Calculated properties

DFT (r2SCAN) predicts that LiMnS2 (Pmmn) has a V/N of 16.4 A^3/atom.
DFT (r2SCAN) predicts that Ac₃ScO₆ (No. 14) has a V/N of 16.6 A^3/atom.
DFT (r2SCAN) predicts that NbOF₂ (No. 5) has a V/N of 13.4 A^3/atom.
DFT (r2SCAN) predicts that TiMoSn (No. 63) has a V/N of 17.6 A^3/atom.
DFT (r2SCAN) gives CsCl-type ScPd a V/N of 17.9 A^3/atom. Experiment gives it a volume of 17.69 Å³/atom (diffraction).
DFT (r2SCAN) predicts that RbNbMoO₆ (No. 46) has a V/N of 15.7 A^3/atom.
DFT (r2SCAN) predicts that ScTa3C4 (Pm-3m) has a V/N of 11.3 A^3/atom.
DFT (r2SCAN) gives LaNiSb₂ (No. 129) a V/N of 24.6 A^3/atom.